DFT results

alpha-scandium | PBEsol+U | electronic DOS in a window of about ±0.2 eV centered on the Fermi energy 1.941 states/eV per atom | average vF 2.360 10⁵ m/s
ReSSe (P-3m1) | rev-vdW-DF2 (remark: without LO-TO splitting) | ω_max(Γ) 378 cm^-1
Ba2SrTi3O9 (Pmm2) | SevenNet-l3i5+D3(BJ) (machine-learned potential) | volume per atom 12.7 Å3/atom
Ge13Si (R3m), -1.5% biaxial strain in the (10-10) plane | Tersoff (force field) | volume per atom 21.9 Å3/atom
ZrTiO4 (zirconium titanate) (Pmn21), under biaxial strain of +1% in the (001) plane | DFT (PBEsol) | electron effective mass m* 0.92 m_0
Hf3VCN3 (I4mm), +1% biaxial strain in the (001) plane | MS2 (remark: doubtful) | electronic DOS in a window of about ±0.2 eV centered on the Fermi energy 0.470 states/eV per atom
PtSTe (F-43m) | DFT (PBEsol) | volume per atom 24.7 Å3/atom
YScAlN3 (Imm2) | PBE+SOC | calculated Eg (direct) 1.074 eV
hexagonal BaVSe3, in the ferromagnetic phase | RPBE | net magnetic moment μ 0.18 μB per atom
ScAlN2 (P3m1), +3% biaxial strain parallel to (0001), zero out-of-plane strain | DFT (PBE) | calculated band gap 2.82 eV
BiSbSe3, two-dimensional (2D) nanosheet, uniaxial strain εxx = +1%, x ∥ shortest lattice vector | DFT-LDA | calculated Eg (direct) 1.089 eV
Cu2AgZn (Fm-3m) | DFT (PBE) | lowest ω_opt(Γ) (< 0 if imaginary) 133.2 cm^-1
Cs2CdSeSO6 (R3m), at 4.5 GPa | r2SCAN meta-GGA (remark: doubtful) | reciprocal of the direction-averaged inverse hole effective mass 2.278 m_0
HgSnSeTe (P4/mmm) | PET-MAD-S 1.6 (machine-learned potential) | compression modulus 50 GPa
Ca4InBi (P4mm) | r2SCAN+rVV10 (remark: doubtful: it includes the strain energy of another functional's geometry) | formation energy -0.61 eV/atom
InAlSe3 (P63/mmc) | PBE+D3(BJ) | lowest ω_opt(Γ) (< 0 if imaginary) -87.57 cm^-1
Sn5Si7 (P3m1), under biaxial strain of -1.6% in the (10-10) plane | DFT-LDA | strain energy per atom 5.339 meV/atom | average in-plane normal stress (+ tensile, − compressive) -2.121 GPa
GeS (germanium(II) sulfide) (P63/mmc) | DFT-LDA | formation energy -0.27 eV/atom [observed: GeS (Pnma): formation enthalpy = -69 kJ/mol (298 K)]
WTi3O8 (C2/m) | CHGNet 0.3.0 (machine-learned potential) | volume per atom 11.1 Å3/atom
AgCuCr2O4 (C2/m), +6.75% shear strain between [100] and [010] | SevenNet-l3i5+D3(BJ) (machine-learned potential) | strain energy per atom 3.162 meV/atom | τ_shear 1.307 GPa
rutile iridium(IV) oxide, -1% [001] uniaxial strain | DFT (PBE) | mean transverse strain ε_trans 0.346 %
α-Si3N4 (P31c), +0.5% biaxial strain in the (0001) plane | DFT (PBE) | volume per atom 10.8 Å3/atom [observed: unstrained Si3N4 (P31c): volume = 10.49 Å³/atom (diffraction)]
magnetite (triiron tetraoxide) (Fd-3m) | DFT (PBEsol) | electronic DOS in a window of about ±0.4 eV centered on the Fermi energy 0.507 states/eV per atom | spin polarization around the Fermi energy -67.14 % | largest local spin magnetic moment μ_spin 3.480 μ_B [observed: ordered moment = 4 μB (powder, for Fe, 298 K, A (tetrahedral) site, room temperature uncertain)]
Sn2SSe3 (P3m1) | PBE+D3(BJ) | formation energy -0.40 eV/atom